[SevenNet-l3i5 (machine-learned potential)] GeSi5C5Sn [P3m1]: ΔHf = 0.14 eV per atom
[r2SCAN] Ni3Ag3Sn2 [P-4m2]: ΔHf = 0.06 eV per atom
[BLYP] PbTiO3 [R3m]: ΔHf = -2.49 eV per atom; vs observed: PbTiO3 (P4mm): formation enthalpy = -1194 kJ/mol (298 K, Kubaschewski's thermochemical tables)
[r2SCAN+D3(BJ)] WPtS2Te2 [P-6m2]: ΔHf = 0.03 eV per atom
[MACE-MPA-0 (machine-learned potential)] TaNbV3Mn [R3m]: ΔHf = -0.19 eV per atom
[PBE] HfS2O6 [Pa-3]: ΔHf = -1.92 eV per atom
[TPSS] Li2TaNbS6 [R3] (remark: doubtful: it includes the strain energy of another functional's geometry): ΔHf = -0.97 eV per atom
[LDA] WMo3S8 [Pmm2] (remark: doubtful: it includes the strain energy of another functional's geometry): ΔHf = -1.09 eV per atom